DFT results

Rb3BiCl6 in Fm-3m, cubic by HSE → calculated band gap 4.93 eV
Rb2NiP2 in Pnma, orthorhombic by HSE → calculated band gap 1.99 eV
Cs2NaAcCl6 in Fm-3m by r²SCAN0 → calculated band gap 7.51 eV
SrIr2As2 in I4/mmm, tetragonal by GGA-PBE → calculated band gap 0.00 eV
SrCaCu4S4 in P-3m1, trigonal by DD-r²SCANH with spin-orbit coupling → calculated band gap 2.46 eV
CuAl in Pm-3m, cubic by r²SCAN → calculated band gap 0.00 eV [experiment: CuAl (body-centered orthorhombic): band gap = 0 eV (metallic, no gap)]
Er2CuO4 in I4/mmm, tetragonal by HSE (remark: 4f levels left out) → calculated band gap 2.58 eV
Rb2KScAs2O6 in P-3m1 by r²SCAN → calculated band gap 3.67 eV
Sr3PbO4 in Pm-3m, cubic by HSE → calculated band gap 2.18 eV
sodium hexathiohypodiphosphate in C2/m, monoclinic by r²SCANh → calculated band gap 4.00 eV
Na2BaSiO4 in I-42m, tetragonal by r²SCAN → calculated band gap 4.72 eV
Ba2TeClF2 in Cmmm, orthorhombic by HSE → calculated band gap 2.39 eV
CoRhO(PO4) in C2/c, monoclinic by r²SCAN → calculated band gap 0.59 eV
sodium periodate in P21212, orthorhombic by r²SCAN → calculated band gap 0.75 eV
LaSbBr6 in P3, trigonal by r²SCAN → calculated band gap 3.27 eV
chalcopyrite BeSiP2 by HSE → calculated band gap 1.87 eV
(POBr3)(Br2) in P21/m, monoclinic by r²SCAN+D4 → calculated band gap 2.49 eV
Li2SiN2 in Ibam, orthorhombic by HSE → calculated band gap 5.24 eV
HgBe4Te5 in I-4, tetragonal by HSE → calculated band gap 2.54 eV
GaAlGe2Te2 in R3m, rhombohedral by DD-RSH-CAM with spin-orbit coupling → calculated band gap 1.28 eV
PtAuAl3 in P3m1, trigonal by r²SCAN+rVV10 → calculated band gap 0.00 eV
EuAu4Si2 in Cmmm, orthorhombic by r²SCAN → calculated band gap 0.00 eV
NbS4 in C2/m, monoclinic by HSEsol → calculated band gap 0.00 eV
zircon-type lutetium phosphate in I41/amd, tetragonal by HSE → calculated band gap 8.03 eV [experiment: optical gap = 8.6 eV (host exciton creation energy)]
NaCu3Te2 in R-3m, rhombohedral by HSE → calculated band gap 1.04 eV
KMgSb in P4/nmm, tetragonal by r²SCAN+rVV10 → calculated band gap 1.72 eV
bromine monochloride in Cmcm, orthorhombic by optB86b-vdW → calculated band gap 1.64 eV
Ba3AlO4Cl in I4/mcm, tetragonal by r²SCAN → calculated band gap 3.92 eV
Tl3Mn4F13 in I4/mmm by r²SCAN → calculated band gap 0.00 eV
aluminum phosphide in Cmc21, orthorhombic by HSE → calculated band gap 2.88 eV [experiment: AlP (F-43m): band gap = 2.45 eV (300 K, indirect absorption edge)]
Na2SnGeF6 in Pm, monoclinic by HSE → calculated band gap 4.74 eV
Rb2TeBr2Cl4 in I4/m, tetragonal by HSEsol → calculated band gap 2.96 eV